Calculated properties

With r2SCAN+rVV10, we obtain for Pt2CoTe6 in No. 162 a field gradient Vzz (Pt) of 7.89 ×10²¹ V/m² and a field gradient's asymmetry (Pt) of 0.00.
Calculations on Ga9Ir2Sr3 in No. 71 with r²SCAN yield a field gradient Vzz (Ir) of 18.5 ×10²¹ V/m², a field gradient's asymmetry (Ir) of 0.31, a quadrupole coupling size (Ir) of 366 MHz and a highest NQR line (Ir) of 186 MHz.
With HSE06, we obtain for a native rhodium interstitial in RhSbS3 in No. 62 a transition level above valence band (+3/+2) of 0.36 eV, a transition level below conduction band (+3/+2) of 0.88 eV, a transition level above valence band (0/-1) of 0.64 eV and a transition level below conduction band (0/-1) of 0.60 eV.
Calculations on AuSO4 in P-1 with r2SCAN+rVV10 yield a rms displacement at 298 K (O, a) of 0.137 Å, a rms displacement at 298 K (O, b) of 0.147 Å and a rms displacement at 298 K (O, c) of 0.148 Å.
With G0W0 and the Bethe-Salpeter equation, for the lowest exciton, which may be dark or indirect, we obtain for BaV2O5(SeO3) in Pnma (on the r2SCAN structure) a calculated optical gap of 2.46 eV. In the lab, it shows a band gap of 2.13 eV (powder, UV-vis diffuse reflectance).
With r²SCAN, we obtain for Al2IrFe in No. 225 a Neel temperature of 320 K, a mean field temperature of 396 K, a Curie Weiss temperature of 20 K and a fastest magnon speed of 97 km/s.
Calculations on Ca(HSeO3)2·H2O in No. 2 (absolute temperature 300 K) with r²SCAN yield a lattice thermal conductivity (c) of 2.2 W/(m K).
With r²SCAN, we obtain for Zr2PtCu in Amm2 a magnetic moment of 0.00 μB/atom.
With r²SCAN, we obtain for Ga4Au2Hf3 in No. 12 an energy above hull of 59 meV/atom.
Calculations on the neutral bismuth vacancy in MnBi2Te4 in No. 166 (Bi-rich limit) with r2SCAN+rVV10 (remark: ends as Mn on Bi's site, 4.5 Å from a vacancy of Mn) yield a formation energy of 1.52 eV.
Calculations on the 197Au Mössbauer spectrum of Pd3AuB in Amm2 with r²SCAN yield a quadrupole splitting (Au) of 0.59 mm/s, a field gradient Vzz (Au) of 5.28 ×10²¹ V/m² and a field gradient's asymmetry (Au) of 0.60.
Calculations on ReScSr2O6 in No. 14 with r2SCAN shifted to the HSE06 gap yield a direct absorption at 589 nm of 25 per μm.
Calculations on a native tellurium interstitial in BaGeTeO6 in No. 188 (at the allowed chemical potentials that minimize its formation energy) with r2SCAN with HSE06 band edges yield a formation energy with Fermi level at valence band top (charge +1) of 0.83 eV.
With r²SCAN, we obtain for V3LiCl8 in No. 166 a Curie temperature of 21 K, a mean field temperature of 29 K, a Curie Weiss temperature of 29 K, a magnon bandwidth of 9.0 meV, a spin wave stiffness of 20 meV Å² and an exchange stiffness of 0.25 pJ/m.
With r2SCAN+rVV10, we obtain for the 197Au Mössbauer spectrum of Au2K6ICl3 in No. 12 a quadrupole splitting (Au) of 0.44 mm/s, a field gradient Vzz (Au) of 4.14 ×10²¹ V/m² and a field gradient's asymmetry (Au) of 0.23.
Calculations on the 193Ir Mössbauer spectrum of Al2IrCo in No. 225 with r²SCAN yield a quadrupole splitting (Ir) of 0.10 mm/s, a field gradient Vzz (Ir) of 0.63 ×10²¹ V/m² and a field gradient's asymmetry (Ir) of 0.00.